Computed values

rVV10 run on WTa₂Se₄Te₂ (space group No. 156), P-for-Te substitution (site 1 of 2), on 1 of 8 sublattice sites (remark: doubtful: the cells may differ in a second way, such as a distortion that only some of them made, so their differences needn't come from the stated change) finished: DOS within ~0.4 eV of EF = 0.575 states/eV per atom
r²SCAN+SOC run on D024 Pd₃Ti, Nb-for-Ti substitution (site 1 of 2), on 1 of 12 sublattice sites (remark: doubtful: it includes the strain energy of another functional's geometry) finished: substitution energy E_sub = 1.05 eV
r²SCAN run on LaRuIrP2 (space group P4/nmm), (100) surface, 8.4 Å film finished: surface energy per unit area = 1.47 J m-2
GGA-PBEsol run on AlGa₃Ca₂(010) surface (space group No. 8), 4.5 Å thick film finished: surface energy per unit area = 1.00 J m-2
HSE run on GaInCa₂N₂ (space group No. 99), Sn-for-Ga substitution, on 1 of 4 sublattice sites finished: substitution energy E_sub = 0.65 eV
rVV10 run on RhAg₂Cl₆ (space group No. 148), neutral O in an interstitial position, supercell size: 36 atoms, reference: pure elements finished: E_f = 2.22 eV
HSE run on SrTe₂ (space group No. 62), Se-for-Te substitution (8-fold site), 6.25% Se-doped finished: cell parameter a = 8.037 angstrom, b-axis length = 4.401 angstrom, lattice parameter c = 11.16 angstrom, average of the 8 shortest interatomic distances from the doping site = 3.310 angstrom, relative change in volume per atom = -1.009 %
r²SCAN run on Ga₂Li₂SeTe₃ (space group No. 5) finished: volume = 28.2 Å^3/atom
HSE06+D3 run on InGa5Se2S4 (space group Cm), sheet, 1 layer finished: theoretical bandgap energy = 3.03 eV
PET-MAD-S 1.6 (machine-learned potential) run on Ni₅Ge₃ (space group No. 193), Si-for-Ge substitution, on 1 of 12 sublattice sites finished: substitution energy E_sub = -0.73 eV
PBE0 run on BaAu2GeTe4 (space group I222), Sn substituting for Ge, 1 in 4 (remark: doubtful) finished: theoretical largest energy gap near the Fermi level = 1.104 eV
r²SCAN+SOC run on In₈Hf₅Y (space group No. 8), middle dopant pair finished: DOS within ~0.4 eV of EF = 0.647 states/eV per atom
GGA-PBEsol run on Na₆OTe₂ (space group No. 164) (remark: without LO-TO splitting) finished: highest optical phonon frequency at Γ = 363 cm⁻¹
TM run on Bi₅InAu₆ (space group No. 155) (remark: doubtful: it includes the strain energy of another functional's geometry) finished: ΔH_mix relative to AuBi (P63/mmc) and AuIn (P63/mmc) = 8.373 meV atom⁻¹
r²SCAN run on AuPd₃Fe₂(110) surface (space group No. 123), 5.8 Å thick film finished: largest local spin magnetic moment μ_spin = 3.475 Bohr magnetons
MS-PBEl run on FrNaH2 (space group P4/nmm), (100) surface, 13.5 Å film finished: theoretical bandgap energy = 3.07 eV
GGA-PBEsol run on Y₆Sb₅Se(010) surface (space group No. 12), 19.2 Å thick film finished: E_vac − EF = 3.98 eV
r²SCAN run on RhIrMo₂ (space group No. 25), neutral Rh-on-Mo antisite defect (site 1 of 2), supercell size: 32 atoms, reference: pure elements finished: E_f = -0.17 eV
PET-OMAD-S (machine-learned potential) run on Zn₄P₂SbAs₅ (space group No. 8) finished: G_VRH = 27.80 GPa, Young's modulus (Voigt–Reuss–Hill average) = 72.90 GPa, maximum zone-centre phonon frequency ω_max of the modelled cell = 368.6 cm⁻¹, ΔH_mix relative to Zn₂PSb₃ (Cmc21) and Zn₂PAs₃ (Cmc21) = -1.969 meV atom⁻¹, Hill-averaged Poisson ratio = 0.311, longitudinal wave velocity of the polycrystalline aggregate = 4.460 km s⁻¹
PET-MAD-S 1.6+D3(BJ) (machine-learned potential) run on As2Se3 (space group P-3m1) finished: volume = 23.2 Å^3/atom; vs lab value: As2Se3 (P21/c): volume 25.93 Å³/atom (diffraction)
vdW-DF run on AlPtW₃Nb₃ (space group No. 146) (remark: doubtful: it includes the strain energy of another functional's geometry) finished: formation energy per atom = -0.11 eV/atom
HISS+SOC run on SnPbS₂(010) surface (space group No. 12), 16.4 Å thick film (remark: doubtful: it includes the strain energy of another functional's geometry) finished: surface energy per unit area = 0.03 J m-2
BEEF-vdW run on Ga₆VTi₅(001) surface (space group No. 71), 11.7 Å thick film finished: E_vac − EF = 4.17 eV
GGA-PBEsol run on Pt3Ni7 (space group Pmm2), Co substituting for Ni (site 3 of 7), 1 in 28 finished: cell parameter a = 2.613 angstrom, b-axis length = 3.487 angstrom, lattice parameter c = 13.12 angstrom, average of the 12 shortest interatomic distances from the doping site = 2.543 angstrom, relative change in volume per atom = 0.049 %
vdW-DF-cx run on PdBaN (space group No. 131), C-for-N substitution, on 1 of 8 sublattice sites finished: DOS within ~0.4 eV of EF = 0.417 states/eV per atom
HSE run on In3N2P (space group P1), Ge substituting for N (site 3 of 4), 1 in 8 (remark: doubtful: the moment doesn't fit the electron count, so bands are partly filled on this k-mesh) finished: theoretical energy of the lowest unoccupied state relative to the highest occupied state = 0.000 eV, total spin magnetic moment of the cell = 0.500 Bohr magnetons, largest local spin magnetic moment μ_spin = 0.191 Bohr magnetons
r²SCAN+rVV10 run on NiLaGe (space group No. 194) finished: volume = 21.0 Å^3/atom
HSE run on CoRh₈(001) surface (space group No. 139), 3.7 Å thick film (remark: not the ground state) finished: theoretical bandgap energy = 0.00 eV
HSE run on Cu₄Pt₃(100) surface (space group No. 12), 15.6 Å thick film (remark: doubtful) finished: E_vac − EF = 4.70 eV
GGA-PBEsol run on Al₂CuCo₃ (space group No. 99), neutral Al vacancy (next to 4 Al, 6 Co and 4 Cu), calculated in a cell of 24 atoms finished: DOS within ~0.4 eV of EF = 0.919 states/eV per atom, spin polarization near EF = -30.10 %, largest local spin magnetic moment μ_spin = 1.450 Bohr magnetons
DFT-LDA run on RhSbS (space group No. 198) finished: theoretical bandgap energy = 0.93 eV
SevenNet-0 (machine-learned potential) run on Ni₃Pd₃Ge₂Si (space group No. 189) (remark: doubtful: it relaxed to a cell whose proportions differ from the given one's by over 8%) finished: elastic constant C44 = 47.08 GPa, Hill-averaged Poisson ratio = 0.387, longitudinal wave velocity of the polycrystalline aggregate = 4.913 km s⁻¹, polycrystalline transverse sound velocity = 2.110 km s⁻¹, θD from elastic constants = 298.6 K